Computed values

We ran BEEF-vdW on WVGe2Si2 (Cm) and found that its computed VBM–CBM gap is 0.00 eV.
We ran DFT (PBEsol) on monoclinic TaNbAsSb (Pc) and found that its formation energy per atom is -0.33 eV/atom.
We ran B3LYP+SOC on rhombohedral CdO (R3m) (-1% axial strain in the [0001] direction) and found that its average volume per atom is 16.8 Å³/atom. Measurements on unstrained CdO (Fm-3m) find a volume of 12.95 Å³/atom (diffraction).
We ran DFT (r2SCAN) on trigonal MgHg$_2$ZnS$_4$ (P3m1) and found that its directionally averaged hole effective mass (harmonic mean) is 0.350 m0.
We ran vdW-DF3-opt2 on tetragonal CsIn$_4$Br$_5$ (I4/m) and found that its formation energy per atom is -1.09 eV/atom.
We ran optB88-vdW on tetragonal Hf$_2$Ge (I4/mcm) and found that its formation energy per atom is -0.64 eV/atom.
When trigonal In$_3$AlAs$_2$Sb$_2$ (P3m1) is calculated with DFT (r2SCAN), the average volume per atom is 30.3 Å³/atom.
When orthorhombic La$_2$Al$_2$O$_2$Se$_3$S (Pmc2$_1$) is calculated with DFT (PBEsol), the total (electronic + ionic) dielectric constant is 20.2.
We ran PET-OMat-S (machine-learned potential) on triclinic Cu$_2$CdGeSe$_2$S$_2$ (P1) and found that its average volume per atom is 22.1 Å³/atom.
We ran PET-OMAD-S (machine-learned potential) on hexagonal W$_2$N (P6$_3$/mmc) ((0001) in-plane biaxial strain of +1.6%, no out-of-plane cell relaxation) (remark: without LO-TO splitting) and found that its highest-frequency Γ mode without LO–TO splitting is 567 cm-1.
When tetragonal CaCu$_2$SiS$_4$ (I$\bar{4}$2m) (+1.6% strain along the [100] axis, no transverse cell relaxation) is calculated with DFT (r2SCAN), the strain energy per atom is 1.754 meV atom⁻¹ and the uniaxial stress (+ tensile, − compressive) is 1.767 GPa.
We ran PET-MAD-S 1.6 (machine-learned potential) on tetragonal LuGeS (P4/nmm) and found that its C44 is 48.41 GPa, its Poisson's ratio ν$_H$ in the Hill approximation is 0.215, its polycrystalline P-wave velocity is 4.664 km s⁻¹, its shear sound speed (polycrystalline) is 2.809 km s⁻¹ and its Debye characteristic temperature from elastic data is 343.2 K.
We ran hybrid DFT (HSE06) on tetragonal Zr$_2$TiAu (P4/mmm) ((100) in-plane biaxial strain of +1.6%) and found that its computed VBM–CBM gap is 0.00 eV.
We ran DFT (PBEsol) on β-Y$_2$Si$_2$O$_7$ and found that its Voigt–Reuss–Hill shear modulus is 59.49 GPa, its isotropic Young's modulus in the Voigt–Reuss–Hill (VRH) scheme is 157.0 GPa, its highest Γ-point phonon frequency of the simulation cell is 1067 cm-1, its Poisson's ratio ν$_H$ in the Hill approximation is 0.319, its polycrystalline P-wave velocity is 7.457 km s⁻¹ and its shear sound speed (polycrystalline) is 3.842 km s⁻¹. When it is measured, the shear modulus is 65 GPa, the Young's modulus is 188 GPa (beta (type C), ceramic, 300 K, nanoindentation) and the Poisson's ratio is 0.32.
When orthorhombic YScB$_4$ (Pmmm) (periodic 1/1 multilayer) is calculated with vdW-DF2, the formation energy per atom is -0.60 eV/atom.
We ran rVV10 on CdHgSb4S8 (C2/m) and found that its formation energy per atom is -0.41 eV/atom.
We ran SevenNet-0 (machine-learned potential) on trigonal PbRuTeO$_6$ (P312) ((0001) in-plane biaxial strain of +2%, no out-of-plane cell relaxation) (remark: without LO-TO splitting) and found that its highest-frequency Γ mode without LO–TO splitting is 548 cm-1.
We ran DFT (PBEsol) on tetragonal Nb$_2$PtPd (I4/mmm) and found that its direction-averaged ρλ is 7.585 10⁻¹⁶ Ω m², its in-plane ρλ product is 7.410 10⁻¹⁶ Ω m², its c-axis resistivity–mean free path product is 7.960 10⁻¹⁶ Ω m² and its Poisson's ratio ν$_H$ in the Hill approximation is 0.305.
We ran DFT (PBEsol) on orthorhombic TaFe$_3$Ni$_2$ (Fmm2) and found that its density of states N(E) averaged over approximately E$_F$ ± 0.2 eV is 0.816 states/eV per atom, its spin polarization around the Fermi energy is -48.95 %, its Voigt–Reuss–Hill shear modulus is 64.20 GPa, its isotropic Young's modulus in the Voigt–Reuss–Hill (VRH) scheme is 174.5 GPa, its max. atomic spin moment m$_s$ is 2.493 μ_B and its Poisson's ratio ν$_H$ in the Hill approximation is 0.359.
When Al4NAs2Sb (I-4) is calculated with DFT (PBEsol), the C44 is 55.57 GPa, the Poisson's ratio ν$_H$ in the Hill approximation is 0.288, the polycrystalline P-wave velocity is 5.860 km s⁻¹, the shear sound speed (polycrystalline) is 3.198 km s⁻¹ and the Debye characteristic temperature from elastic data is 390.5 K.
We ran DFT (PBEsol) on orthorhombic VCo$_2$ (Immm) (remark: without LO-TO splitting) and found that its highest-frequency Γ mode without LO–TO splitting is 273 cm-1.
When monoclinic LuSc$_2$Sn$_3$O$_6$ (C2/m) is calculated with optPBE-vdW, the density of states N(E) averaged over approximately E$_F$ ± 0.4 eV is 0.126 states/eV per atom and the mixing energy relative to ScSnO$_2$ and LuSnO$_2$ in the R$\bar{3}$m structure is 3.524 meV atom⁻¹.
We ran DFT (PBEsol) on orthorhombic Li$_2$GeS$_3$ (Imm2) and found that its conduction-band effective mass is 0.42 m0.
When cubic Sc$_2$AlIn (Fm$\bar{3}$m) is calculated with MS0, the formation energy per atom is -0.46 eV/atom.